DFT results

- Mg2GeO4 [Fddd]: DFT-PBEsol (remark: without LO-TO splitting) maximum zone-center phonon frequency (no LO-TO splitting) 769 cm-1; vs observed: Mg2GeO4 (Fd-3m): highest zone-centre phonon = 777 cm⁻¹ (powder, Raman)
- tetragonal PoGa2S4 [No. 87], +3.6% biaxial strain in the (001) plane, other dimensions held: DFT-r2SCAN (remark: without LO-TO splitting) maximum zone-center phonon frequency (no LO-TO splitting) 398 cm-1